First-principles data

formula & space group & system & observed & method & remark & net magnetization [Bohr magnetons per atom] \\
\hline
FeCoPtNi & P2/m & - & Fe0.25Co0.25Ni0.25Pt0.25 (alloy, Fm-3m): saturation moment per atom 1.456 μB (50 K, isothermal magnetization curve) & DFT (PBEsol) & - & 1.4 \\
GdNi₅ & P6/mmm & uniaxially strained by +3% along [112̄0] & unstrained GdNi5 (CaCu5 type, P6/mmm): saturation moment per atom 1.13 μB (saturation moment per rare earth ion, Ni non-magnetic) & DFT (PBEsol) & - & 1.4 \\
La₂Ni₅Ga₅ & Amm2 & - & - & DFT (PBE) & - & 0.0 \\
PtMnSb & I4̄m2 & - & PtMnSb (half-Heusler, MgAgAs-type C1b, F-43m): saturation moment per atom 1.373 μB (single crystal, 2 K, SQUID-VSM magnetometry) & vdW-DF-cx & not the ground state & 0.0 \\
Na₂LiVO₃ & Pnnm & - & - & PBE+U & - & 0.0 \\
CrZrCN & R3m & -1.5% equibiaxial strain in (0001) & - & DFT-LDA & not the ground state & 0.5 \\
IrRhCo₈ & P3m1 & -0.75% equibiaxial strain in (0001) & - & DFT (PBE) & - & 1.4 \\
cubic perovskite SrCoO₃ & - & (001) in-plane biaxial strain of -2.4%, no out-of-plane cell relaxation & unstrained SrCoO3 (cubic perovskite, Pm-3m): saturation moment per atom 0.5 μB & optB88-vdW & - & 0.5 \\
Al₃V₂As₃ & R32 & constrained to the In₃V₂As₃ lattice & - & DFT-LDA & - & 0.5 \\
Mg2V2Nb2O9 & P-3c1 & - & - & PBE+U & - & 0.0 \\
Mn₂FeNi & P4mm & - & - & r2SCAN meta-GGA & - & 2.2 \\
FeRuCo₂Ni₂ & Pm & uniaxially strained by +1% along [010] & - & DFT (PBE) & - & 1.1 \\
Bi₂RuFeO₆ & R3 & uniaxially strained by -0.8% along [0001] & - & DFT (PBE) & doubtful & 0.4 \\
InVCSn & P3m1 & - & - & revPBE & - & 0.3 \\
ferberite (FeWO4) & P2/c & -1.6% uniaxial strain along [001] & - & DFT (PBE) & - & 0.7 \\
SbVS₄ & P6̄m2 & - & - & PBE+D3(BJ) & - & 0.1 \\
Mn₄AuZn₃ & P4/mmm & uniaxially strained by +0.5% along [100] & - & LDA (VWN) & - & 1.7 \\
V4AlS8 & F-43m & - & - & WC & - & 0.3 \\
FeCoPdNi & Pmmm & uniaxially strained by -1.5% along [010] & unstrained FeCoPdNi (alloy, Fm-3m): saturation moment per atom 1.453 μB (50 K, isothermal magnetization) & BLYP & - & 1.4 \\
CoNiBr₄ & - & 2D form, strained +1.5% along both in-plane axes & - & LDA+U & - & 0.8 \\
Fe₆GaSn & P4/mmm & +2.25% [100]/[001] shear strain & - & DFT-LDA & - & 1.7 \\
Fe₄CoPt₃ & I4/mmm & (001) in-plane biaxial strain of +2.4%, no out-of-plane cell relaxation & - & r2SCAN meta-GGA & - & 1.9 \\
Al₅Co₂MnNi₂ & P4/mmm & - & - & DFT (PBE) & - & 0.2 \\
La₂FeAlO₆ & P4/mmm & at p = 1.5 GPa & - & DFT (PBE) & doubtful & 0.2 \\